{"formula": "rutile GeO2", "sg": "P42/mnm, no. 136", "xc": "PET-OMat-S+D3(BJ) (machine-learned potential)", "minimum optical phonon frequency ω_min at the Γ point (imaginary modes negative) [cm-1]": 113.8}
{"formula": "RuCr3CN3", "sg": "P3m1, no. 156", "xc": "PET-OMat-S (machine-learned potential)", "E_form [eV atom⁻¹]": -0.22}
{"formula": "ZnPb2Te3", "sg": "I4/mmm, no. 139", "xc": "DFT (PBEsol)", "remark": "doubtful", "electronic DOS in a window of about ±0.2 eV centered on the Fermi energy [states/eV per atom]": 0.089}
{"formula": "AlFeBi2O6", "sg": "C2/m, no. 12", "case": "at p = 2 GPa", "xc": "DFT (PBEsol)", "maximum first-shell Al–neighbour separation r_max [angstrom]": 1.897, "volume change [%]": -1.251}
{"formula": "Co6VTa", "sg": "P-6m2, no. 187", "xc": "DFT (LDA)", "remark": "doubtful: it includes the strain energy of another functional's geometry", "E_form [eV atom⁻¹]": -0.27}
{"formula": "PdFe2", "sg": "C2/m", "xc": "DFT (PBEsol)", "remark": "not the ground state", "electronic DOS in a window of about ±0.4 eV centered on the Fermi energy [states/eV per atom]": 1.152, "maximum atom-resolved spin moment [μ_B]": 2.208}
{"formula": "CoNi3Si8", "sg": "P4/mmm", "xc": "GFN1-xTB (tight binding)", "atomic volume [Å^3/atom]": 14.6}
{"formula": "Sn8AuPd", "sg": "C222, no. 21", "case": "+2% biaxial strain parallel to (001), zero out-of-plane strain", "xc": "DFT (PBEsol)", "electronic DOS in a window of about ±0.2 eV centered on the Fermi energy [states/eV per atom]": 0.453}
{"formula": "Ti2Y2O5S2", "sg": "I4/mmm, no. 139", "case": "at p = 4 GPa", "xc": "DFT (r2SCAN)", "atomic volume [Å^3/atom]": 14.5}
{"formula": "Ag2In3", "sg": "C2/m", "xc": "DFT (PBEsol)", "mass per unit volume [g/cm^3]": 8.829, "average nearest-neighbor distance [angstrom]": 2.896, "cell length a [angstrom]": 5.724, "unit-cell parameter b [angstrom]": 3.233, "c [angstrom]": 11.55, "angle between the a and c axes of the conventional cell [degrees]": 99.56}
{"formula": "Al2NaKTe4", "sg": "I422, no. 97", "xc": "vdW-DF-cx", "remark": "without LO-TO splitting", "highest-frequency Γ mode without LO–TO splitting [cm-1]": 341}
{"formula": "RuBC", "sg": "P63mc, no. 186", "xc": "optB86b-vdW", "calculated band gap E_g [eV]": 0.00}
{"formula": "InAuCs2Cl6", "sg": "Pmn21, no. 31", "case": "at p = 4 GPa", "xc": "DFT (PBEsol)", "calculated smallest direct gap [eV]": 1.018}
{"formula": "SnGeO2", "sg": "Pmc21, no. 26", "xc": "SCAN", "electron band mass [m0]": 0.39}
{"formula": "ZrPbO3", "sg": "P4mm, no. 99", "case": "under biaxial strain of +1.5% in the (001) plane", "xc": "DFT (PBEsol)", "remark": "without LO-TO splitting", "highest-frequency Γ mode without LO–TO splitting [cm-1]": 543}
{"formula": "TaZr", "sg": "Cmmm, no. 65", "xc": "LDA+SOC", "calculated band gap E_g [eV]": 0.00}
{"formula": "Cs2AgGaCl6", "sg": "P-3m1", "xc": "DFT (PBE)", "remark": "without LO-TO splitting", "highest-frequency Γ mode without LO–TO splitting [cm-1]": 252}
{"formula": "NaAg2", "sg": "Fd-3m", "case": "at 2.5 GPa", "xc": "optB88-vdW", "calculated band gap E_g [eV]": 0.00, "measured": "NaAg2 (Fd-3m) at ambient pressure: band gap 0 eV (a metal, no gap)"}
{"formula": "AlIn2PAs2", "sg": "Cm, no. 8", "case": "at p = 4 GPa", "xc": "DFT (PBE)", "cell length a [angstrom]": 13.65, "unit-cell parameter b [angstrom]": 4.127, "c [angstrom]": 5.838, "mass per unit volume [g/cm^3]": 4.881, "average nearest-neighbor distance [angstrom]": 2.438, "distance from aluminum to the closest atom in its first coordination shell [angstrom]": 2.335}
{"formula": "MoSnCdO6", "sg": "P312, no. 149", "xc": "DFT (r2SCAN)", "calculated band gap E_g [eV]": 2.20}
{"formula": "V2CaO6", "sg": "C2/m, no. 12", "case": "-1% [001] uniaxial strain", "xc": "SevenNet-l3i5 (machine-learned potential)", "atomic volume [Å^3/atom]": 15.5}
{"formula": "cubic RbPbBr3", "sg": "Pm-3m", "xc": "TPSS", "E_form [eV atom⁻¹]": -1.35}
{"formula": "Ni6FeMn", "sg": "P4/mmm, no. 123", "xc": "PET-OMat-S (machine-learned potential)", "elastic stiffness c44 [GPa]": 134.1}
{"formula": "SnSi4C5", "sg": "R3m, no. 160", "xc": "DFT (PBE)", "cell length a [angstrom]": 3.193, "c [angstrom]": 39.44, "mass per unit volume [g/cm^3]": 4.164, "average nearest-neighbor distance [angstrom]": 1.912}
{"formula": "VIn2CS", "sg": "P-6m2, no. 187", "xc": "DFT (PBEsol)", "electronic DOS in a window of about ±0.2 eV centered on the Fermi energy [states/eV per atom]": 0.646, "spin polarisation near the Fermi level [%]": 34.63, "maximum atom-resolved spin moment [μ_B]": 0.438}
{"formula": "Ge3Si", "sg": "R3m, no. 160", "xc": "PW91", "atomic volume [Å^3/atom]": 23.1}
{"formula": "Ni3CdO4", "sg": "Pm-3m, no. 221", "case": "+1% [111] uniaxial strain", "xc": "DFT (r2SCAN)", "remark": "doubtful", "net magnetic moment μ [μB/atom]": 0.75}
{"formula": "VNa2F6", "sg": "P-3m1, no. 164", "xc": "PET-OMat-S (machine-learned potential)", "atomic volume [Å^3/atom]": 13.0}
{"formula": "BaSrHfGeO6", "sg": "F-43m", "xc": "DFT (PBE)", "remark": "doubtful", "hole effective mass (harmonic mean over directions) [m0]": 1.153}
{"formula": "Ni5PtFeMn", "sg": "Immm, no. 71", "xc": "DFT (PBE)", "mass per unit volume [g/cm^3]": 10.39, "average nearest-neighbor distance [angstrom]": 2.519, "cell length a [angstrom]": 7.236, "unit-cell parameter b [angstrom]": 7.272, "c [angstrom]": 7.278}
{"formula": "Heusler Co2MnSb", "xc": "DFT (PBE)", "remark": "doubtful", "electronic DOS in a window of about ±0.2 eV centered on the Fermi energy [states/eV per atom]": 0.332, "spin polarisation near the Fermi level [%]": 39.79}
{"formula": "Ge3Si3N8", "sg": "C2, no. 5", "case": "under biaxial strain of -1% in the (100) plane", "xc": "DFT (PBEsol)", "atomic volume [Å^3/atom]": 10.3}